First-principles data

Calculations on alpha-Ti (P63/mmc) with DFT (r2SCAN) yield a mean atomic volume of 17 Å³ per atom. In the lab, it shows a volume of 17.64 Å³/atom (diffraction).
Calculations on CsRbCdZnF6 (F-43m) with AM05 yield a mean atomic volume of 16 Å³ per atom.
Calculations on HfTiWC2 (R3m) with DFT (PBEsol) yield a mean atomic volume of 12 Å³ per atom.
With DFT (PBEsol), we obtain for TiO2 (Pnma) a mean atomic volume of 10 Å³ per atom. As measured, TiO2 (Pnma) has a volume of 11.43 Å³/atom (diffraction).